Calculated properties

| Formula | Space group | System | Functional | Remark | Theoretical band gap [eV] | observed |
|---|---|---|---|---|---|---|
| Ti₂Ta₅Mo | I4/mmm | - | PBEsol+DMFT | - | 0.00 | - |
| Ba2O8IBr3 | C2 | - | HSE06 | - | 2.95 | - |
| B₂NP | P-4m2 | at a pressure of 6 GPa | HSE06 | - | 2.09 | - |
| Ca₆Mg₃AgAu₂ | Cmmm | - | HSE06 | - | 0.00 | - |
| ScZrN | P-6m2 | - | r2SCAN+SOC | - | 0.00 | - |
| InAlPAs | P3m1 | - | WC | - | 0.87 | - |
| TaAu₅ | Cmmm | - | HSE06 | - | 0.00 | - |
| Mn₂Pb₃Se₂Te₃ | R3m | - | PBEsol | not the ground state | 0.00 | - |
| L1₂-ordered Pt₃Ag | - | - | BEEF-vdW | - | 0.00 | - |
| MgCd2HgO4 | R3m | - | PBE0+SOC | - | 1.42 | - |
| CdZn₃SeTe₃ | Amm2 | - | evGW0@PBEsol | - | 1.72 | - |
| A15 Ti₃Ir | Pm-3n | +3.6% biaxial strain parallel to (001) | HSE06 | - | 0.00 | unstrained Ti3Ir (Pm-3n): band gap = 0 eV (a metal, no gap) |
| Zn₂CdGe₃As₆ | C2 | - | r2SCAN | - | 0.00 | - |
| Y₂In₂GaN₅ | R-3m | -0.75% biaxial strain parallel to (10-10) | evGW0@r2SCAN | - | 2.04 | - |
| In₄PAs₂Sb | I-42m | - | PBEsol | - | 0.00 | - |
| InAl7N5AsP2 | Pm | -1% uniaxial strain along [010] | HSE06 | - | 0.27 | - |
| SrCa2LaNi | P4/mmm | -0.75% biaxial strain in the (100) plane | PBEsol | - | 0.00 | - |
| AgSn₂ | Pnnm | - | HISS+SOC | - | 0.00 | - |
| Mg₂HgZnTe₄ | Pmm2 | - | HSE06 | - | 1.81 | - |
| CsLiAuBi | Ama2 | - | evGW0@PBEsol | - | 0.61 | - |
| GeSe₂ | I4/mcm | at the lattice parameters of PbSe₂ | rMS-RPBEl | - | 0.00 | unstrained GeSe2 (amorphous): optical gap = 2.2 eV (optical absorption) |
| RhCoP | P4/nmm | - | HSE06 | - | 0.00 | - |
| HfZrSbP | R3m | - | LAK | - | 0.00 | - |
| V₆RhNi | Pm-3 | - | HSE12 | - | 0.00 | - |